Measurements on KIO3 (P1) find an optical gap of 4.02 eV (single crystal, 298 K, optical absorption edge). We ran SCAN on potassium iodate in Pmn2_1, orthorhombic and found that its calculated direct band gap is 2.905 eV.

When NaLiCs2S2 in C2/m, monoclinic is calculated with B1WC, the calculated bandgap is 2.95 eV.

We ran SevenNet-0 (machine-learned potential) on Rb2YScSe3S in Pm and found that its V/N is 29.0 Å³/atom.

In experiments on Te (P3121) at ambient pressure, the volume is 34.00 Å³/atom (diffraction). We ran DFT-PBEsol on tellurium in P3_121, trigonal (under 2 GPa pressure) and found that its V/N is 30.5 Å³/atom.